First-principles data

ordered Ta₁.₅Nb₁.₅Te (R32), 1/1 superlattice
functional: PBEsol
volume: 17.9 Å³/atom

SnPbBiSbO₄Cl₂ (Amm2), 1/1 superlattice
functional: PBEsol
volume: 18.4 Å³/atom

Ca2Al2Ga2SnGe (Cmm2), 2 + 2 superlattice
functional: PET-OMAD-S (machine-learned potential)
volume: 20.3 Å³/atom

ordered Cd₀.₅Hg₀.₅Se (P4/mmm), 3/3 superlattice
functional: CHGNet 0.3.0 (machine-learned potential)
volume: 25.0 Å³/atom

Mo2CoNi (I4/mmm)
functional: SevenNet-l3i5 (machine-learned potential)
volume: 13.1 Å³/atom

MoNi3 (Pm-3m)
functional: SevenNet-l3i5 (machine-learned potential)
volume: 11.9 Å³/atom
measured: MoNi3 (Pmmn): volume 11.90 Å³/atom (diffraction)

Heusler MnCo₂Si
functional: LDA
volume: 10.4 Å³/atom
measured: volume 11.09 Å³/atom (diffraction)

Pb₃SnO (Pm3̄m)
functional: SevenNet-0 (machine-learned potential)
volume: 27.3 Å³/atom

Cs₂Tl₂NiPdSe₄ (Pmm2), 1/1 superlattice
functional: r²SCAN
volume: 30.2 Å³/atom

ordered Ta₀.₂₅Nb₀.₇₅Ni (I4mm)
functional: r²SCAN+rVV10
volume: 14.2 Å³/atom

trigonal BaSi₂
functional: r²SCAN
volume: 25.5 Å³/atom
measured: volume 25.20 Å³/atom (diffraction)

ScSeF (P4/nmm)
functional: PET-MAD-S 1.6 (machine-learned potential)
volume: 15.2 Å³/atom

ordered GaAs₀.₅P₀.₅ (Pca2₁), 2/2 superlattice
functional: r²SCAN-L
volume: 21.5 Å³/atom

B2 PdAl (Pm3̄m)
functional: r²SCAN
volume: 14.2 Å³/atom

BaPbTi2O6 (P4mm), 1 + 1 superlattice
functional: MS2
remark: doubtful
volume: 12.4 Å³/atom

Hg5ZnS2Te4 (P3m1)
functional: PBEsol
volume: 30.3 Å³/atom

Sr₂Ag₂Pd₂ZnGe₃ (P4̄m2), 1/1 superlattice
functional: r²SCAN
volume: 20.6 Å³/atom

LaCdSi (I4₁md)
functional: r²SCAN
volume: 25.2 Å³/atom

Sr2LiAgIn4Sn2 (Aem2), 2 + 2 superlattice
functional: r²SCAN
volume: 26.9 Å³/atom

KNaTe (P4/nmm)
functional: HSE06
volume: 35.1 Å³/atom
measured: KNaTe (Pnma): volume 33.78 Å³/atom (diffraction)

ZrNbMo₂Si₂ (Pmn2₁)
functional: PET-MAD-S 1.6 (machine-learned potential)
volume: 16.2 Å³/atom

FeRuN₄ (P2₁2₁2), 2/2 superlattice
functional: HSE06
volume: 8.2 Å³/atom

SnPbTe2 (P-6m2), 2 + 2 superlattice
functional: PBEsol
volume: 32.8 Å³/atom

TiVN₂ (R3̄m), 1/1 superlattice
functional: LAK
volume: 9.3 Å³/atom